First-principles data

When GaAlN2 (space group P3m1) (-0.75% uniaxial strain along [0001]) is calculated with PBE, the mean electron effective mass is 0.24 electron masses. We ran PBE on InS (space group I4/mcm, No. 140) (uniaxially strained by +0.75% along [001]) and found that its volume is 26 Å³ per atom. In the lab, unstrained InS (Pnnm) shows a volume of 23.29 Å³/atom (diffraction). We ran PBE on MgHg₂Zn₂O₅ (space group C2/m, No. 12) and found that its density of states within about 0.2 eV of the Fermi level is 0.105 states/eV per atom. We ran r2SCAN on Ca2ZrTiO6 (space group I4/m) and found that its volume is 12 Å³ per atom.